Simulation summary

Formula; Symmetry; Case; Functional; Remark; Result; lab value
ordered Ge0.5Si0.5O2; Cc, #9; -; r2SCAN meta-GGA; -; volume per atom 15.4 Å³ per atom; -
TaNi; P4/nmm, #129; biaxially strained by +1.5% in the (001) plane, cell otherwise fixed; HSE06 hybrid DFT; -; theoretical electronic band gap 0.00 eV; -
O1-nickel dioxide; P-3m1, #164; +1.6% axial strain in the [1-100] direction; DFT-LDA; doubtful: it relaxed to a cell whose proportions differ from the given one's by over 8%; "energy relative to the unstrained structure 2.469 meV per atom; uniaxial stress σ (positive in tension) 5.434 GPa"; -
Cs2SeI4; I4/mmm; -2.4% biaxial strain in the (001) plane; r2SCAN+D3(BJ); -; "average ε_∞ 3.976; directionally averaged long-wavelength refractive index 1.994"; -
Nb3VO10; Pm, #6; -; rVV10; -; theoretical electronic band gap 1.82 eV; -
Sc4PAsBi2; P2/m, #10; -; HSE06 hybrid DFT; -; K_0 80 GPa; -
YGe3; Cmcm, #63; +2% axial strain in the [010] direction; r2SCAN meta-GGA; -; "longest Y bond length in the first coordination shell 3.303 Å; average Poisson strain -0.429 %"; -
Ba2SrWO6; Fm-3m, #225; -; DFT (PBEsol); -; theoretical lowest direct bandgap 2.825 eV; -
NaTlS; P3m1; -; HSE06 hybrid DFT; -; lowest q = 0 optical phonon frequency ν_opt (minus sign if imaginary) 94.90 cm-1; -
tetradymite-type Sb2SeTe2; R-3m; at 3 GPa; HSE06+D3(BJ); -; volume per atom 27.1 Å³ per atom; Sb2SeTe2 (R-3m) at ambient pressure: volume = 30.32 Å³/atom (302 K, diffraction)
SrCd2N2; P-3m1; -; SevenNet-0 (machine-learned potential); -; lowest q = 0 optical phonon frequency ν_opt (minus sign if imaginary) 90.27 cm-1; -
Co4CuAgAl2; Cmmm; +3% biaxial strain in the (001) plane; PET-OMat-S (machine-learned potential); -; "energy relative to the unstrained structure 13.57 meV per atom; mean in-plane stress (negative in compression) 5.865 GPa"; -
Lu3CuO6; P-1; -; HSE06 hybrid DFT; -; theoretical lowest direct bandgap 2.468 eV; -
SnGe; R-3m; at 2 GPa; DFT-LDA; -; volume per atom 27.6 Å³ per atom; -
LaIrAs; I41md, #109; -; MN15-L; -; N(E) within ~0.2 eV of E_F 0.513 states/eV per atom; -
MgCd2S3; P-3m1, #164; -; r2SCAN meta-GGA; -; volume per atom 19.4 Å³ per atom; -